crystal  space group  method  remark  result  experiment
RbB$_2$O$_3$F  P$\bar{3}$, no. 147  r2SCAN  -  density 3.24 g/cm^3; atomisation energy per atom 5.91 eV per atom  -
Cs$_5$I$_4$Cl  R$\bar{3}$m, no. 166  PBE  -  magnetization M 0.00 μB/atom  -
Al$_6$Ni$_3$Ce  P6/mmm, no. 191  r2SCAN  -  E$_f$ -0.46 eV per atom  -
CoGd$_6$Te$_2$  P$\bar{6}$2m, no. 189  r2SCAN  -  bulk modulus 56 GPa  -
Cu$_2$AgAcRa$_2$O$_7$  Pmmm, no. 47  r2SCAN  -  E$_f$ -1.85 eV per atom  -
Rb2K2Au9  R-3m  r2SCAN  -  density 10.00 g/cm^3; formation energy ΔE$_{cp}$ relative to the most competing phases 52 meV/atom; atomisation energy per atom 2.88 eV per atom; N(E$_F$) 0.21 per eV per atom  -
InTl$_3$Cl$_6$  P312, no. 149  HSEsol  -  E$_f$ -1.08 eV per atom  -
W$_2$AgErO$_8$  C2/m, no. 12  HSE06  4f moments left out  magnetization M 0.00 μB/atom  -
monoclinic CuF$_2$  -  r2SCAN  -  maximum local moment m$_{max}$ 0.74 μB; magnetic polarization J 0.00 T; E(lowest non-FM order) − E(FM) -27 meV per magnetic atom  ordered moment = 0.75 μB (monoclinic distorted rutile, for Cu, neutron powder diffraction)
FeBaBO4  P6_3  r2SCAN+U+rVV10  -  average volume per atom 13.2 Å³ per atom  -
CPNF$_2$  P2$_1$/m, no. 11  r2SCAN+rVV10  -  average volume per atom 15.4 Å³ per atom  -
InScS$_2$  R$\bar{3}$m, no. 166  r2SCAN  -  density 4.10 g/cm^3; formation energy ΔE$_{cp}$ relative to the most competing phases 49 meV/atom; atomisation energy per atom 4.58 eV per atom  -
ThSiTe  I4/mmm  r2SCAN+rVV10  -  density 8.08 g/cm^3; formation energy ΔE$_{cp}$ relative to the most competing phases 30 meV/atom; atomisation energy per atom 5.58 eV per atom; N(E$_F$) 0.20 per eV per atom  ThSiTe (tetragonal): density = 8.07 g/cm³ (powder, calculated from X-ray cell)
monoclinic Fe$_2$BiKO$_5$  -  r2SCAN+U  -  magnetization M 0.00 μB/atom  -
Mn2Se3  R3m  r2SCAN  -  maximum local moment m$_{max}$ 3.94 μB; magnetic polarization J 0.87 T; absolute spin polarisation at the Fermi level 100 %; E(lowest non-FM order) − E(FM) 16 meV per magnetic atom  -
layered VLiO$_2$  -  r2SCAN+U+rVV10  -  E$_f$ -2.48 eV per atom  -
Sc$_5$As$_3$P  Cmcm, no. 63  r2SCAN  -  E$_f$ -1.39 eV per atom  -
FeEuC$_2$  Amm2, no. 38  r2SCAN  -  modulus of volume elasticity 106 GPa; modulus of elasticity in shear 77 GPa; Young's modulus 187 GPa  -
Be$_2$Ir$_2$U  I4/mmm, no. 139  r2SCAN  -  E$_f$ -0.62 eV per atom  -
Gd2CuO4  I4/mmm  r2SCAN  -  modulus of volume elasticity 157 GPa; modulus of elasticity in shear 69 GPa; Young's modulus 181 GPa  -
Ra$_2$RbSbBr$_2$  P$\bar{3}$m1, no. 164  the RPA on the volume (on PBEsol's orbitals)  -  RPA equilibrium volume 43.69 Å³ per atom  -
OsZr$_2$Te$_2$  P6$_3$/mmc, no. 194  r2SCAN+rVV10  -  average volume per atom 25.9 Å³ per atom  -
BaSiB2O6  P21/c  r2SCAN  -  average volume per atom 11.4 Å³ per atom  -
HfSiTe  P4/nmm, no. 129  HSE06+D3  -  average volume per atom 20.2 Å³ per atom  volume = 21.84 Å³/atom (diffraction)